Simulation summary

| crystal | symmetry | system | expt. | theory | remark | result |
|---|---|---|---|---|---|---|
| hexagonal chromium disilicide | - | [0001] axis strained uniaxially by +1.2% | unstrained CrSi2 (C40, P6222): electron mass = 12 m_e (density-of-states) | optB88-vdW | - | mean electron effective mass 0.86 electron masses |
| potassium hexabromoselenate(IV) | Fm-3m | - | volume = 30.91 Å³/atom (diffraction) | PBEsol | - | volume 30.8 Å³ per atom |
| Hf1 Se2 Sn1 Te2 | C2 | - | - | PBE | - | shear modulus (Hill average) 4.88 GPa; Young's modulus (Hill average) 12.16 GPa; Poisson's ratio (Hill average) 0.247; longitudinal speed of sound in a polycrystal 1.682 km/s; transverse speed of sound in a polycrystal 0.975 km/s |
| Mg14CuMnO16 | P4/mmm | - | - | PBEsol | - | density of states within about 0.4 eV of the Fermi level 0.092 states/eV per atom; spin polarisation near the Fermi level 81.79 %; largest spin moment on one atom 4.048 μB |
| Al3 N7 Sc4 | R-3m | (0001) plane strained biaxially by +1% | - | PBEsol | - | volume 10.1 Å³ per atom |
| matlockite (PbFCl) | P4/nmm | - | melting point = 874 K | r²SCAN | - | melting point 804.2 K |
| manganese(II) orthosilicate | Fd-3m | - | Mn2SiO4 (Pnma): shear modulus = 53.1 GPa (single crystal, 295 K, Brillouin spectroscopy), Poisson's ratio = 0.315 (300 K, isotropic aggregate average, from elastic constants) | PET-OMat-S (machine-learned potential) | not the ground state | shear modulus (Hill average) 76.07 GPa; Young's modulus (Hill average) 197.1 GPa; elastic constant C11 248.3 GPa; elastic constant C12 116.8 GPa; elastic constant C44 83.88 GPa; Poisson's ratio (Hill average) 0.295 |
| Bi2 Ge2 Se1 Te4 | Cm | - | - | r²SCAN | doubtful | mean electron effective mass 0.37 electron masses |
| gallium(II) telluride | - | two-dimensional (2D) nanosheet, lattice parameters set to GaSe values | - | PBEsol | - | ionization potential 4.30 eV |
| hafnium orthosilicate | P2 | [010] axis strained uniaxially by -0.75% | unstrained HfSiO4 (I41/amd): volume = 10.73 Å³/atom (diffraction) | PBEsol | - | volume 18.5 Å³ per atom |
| Ga2S2Te | I41md | -3.6% biaxial strain in the (001) plane | - | PBE0@PBE | - | calculated band gap 3.38 eV |
| ordered WReSe0.5Te3.5 | P3m1 | - | - | r²SCAN | - | density of states within about 0.4 eV of the Fermi level 0.316 states/eV per atom; spin polarisation near the Fermi level 58.50 %; largest spin moment on one atom 1.050 μB |
| As3 Ga2 In1 | P63mc | - | - | GFN1-xTB (tight binding) | - | shear modulus (Hill average) 24.71 GPa; Young's modulus (Hill average) 65.11 GPa; elastic constant C11 93.37 GPa; elastic constant C12 43.06 GPa; elastic constant C13 35.01 GPa; elastic constant C33 125.2 GPa |
| Pd1 Pt1 Si1 | Pm | - | - | SevenNet-l3i5 (machine-learned potential) | without LO-TO splitting | highest zone-center phonon frequency 386 cm⁻¹ |
| ordered CsSnCl1.5Br1.5 | P4mm | [100] axis strained uniaxially by -0.8% | unstrained CsSnCl1.5Br1.5 (alloy, Pm-3m): band gap = 2.26 eV (diffuse reflectance) | HSE06@PBE | - | calculated band gap 1.05 eV |
| ordered AlP0.25As0.75 | Pmm2 | (001) plane strained biaxially by -1.6% | - | PBEsol | - | lattice constant a 3.921 Å; lattice constant b 7.844 Å; lattice constant c 5.712 Å; density 3.437 g/cm³; mean distance to the nearest neighbour 2.406 Å; shortest distance from P to its first shell of neighbours 2.371 Å |